GGA-PBEsol run on trigonal Hg2SrBaP2 [P-3m1] finished: volume = 26.1 Å³/atom
r²SCAN run on triclinic VN4 [P-1] (remark: not the ground state) finished: volume = 8.5 Å³/atom
PET-OMat-S+D3(BJ) (machine-learned potential) run on orthorhombic Zn2Cd2SeTe3 [Fmm2], C2-ordered finished: volume = 29.8 Å³/atom
r²SCAN run on trigonal Ga2Pd3 [P-3m1] finished: volume = 15.8 Å³/atom
PET-OMat-S (machine-learned potential) run on orthorhombic CsO2Cl [Cmcm], +3% (100) biaxial strain finished: volume = 25.8 Å³/atom
GGA-PBEsol run on TiInBr6 [R-3] finished: volume = 27.6 Å³/atom
r2SCAN+rVV10 run on rhombohedral Pt2VS6 [R-3], ferromagnetic finished: volume = 18.4 Å³/atom
GGA-PBEsol run on hexagonal GaZnAg6 [P-6m2], external pressure of 9 GPa finished: volume = 15.1 Å³/atom
r²SCAN run on tetragonal Pb7Ir2Ca [I4/mmm] finished: volume = 26.2 Å³/atom
HSE run on monoclinic PtNiGe2 [P2_1/m] finished: volume = 14.4 Å³/atom
GGA-PBEsol run on orthorhombic AlHf7C2N2 [Pmm2], +1.5% (001) biaxial strain finished: volume = 15.3 Å³/atom
GGA-PBEsol run on trigonal Ga3Ca3Si2SbO14 [P321], -1.5% (0001) biaxial strain finished: volume = 12.1 Å³/atom
MS-PBEl run on hexagonal Al2Ag3La [P6/mmm] finished: volume = 20.2 Å³/atom [expt.: volume 20.21 Å³/atom (diffraction)]
OFR2 run on trigonal AuPd2Te6 [P-31m] finished: volume = 24.6 Å³/atom
r2SCAN+D3(BJ) run on monoclinic C8H6S2 [P2_1/c] finished: volume = 11.4 Å³/atom [expt.: volume 11.85 Å³/atom (173 K, diffraction)]
GGA-PBEsol run on monoclinic Ta2ScLuO8 [P2], +0.75% (100) biaxial strain finished: volume = 12.1 Å³/atom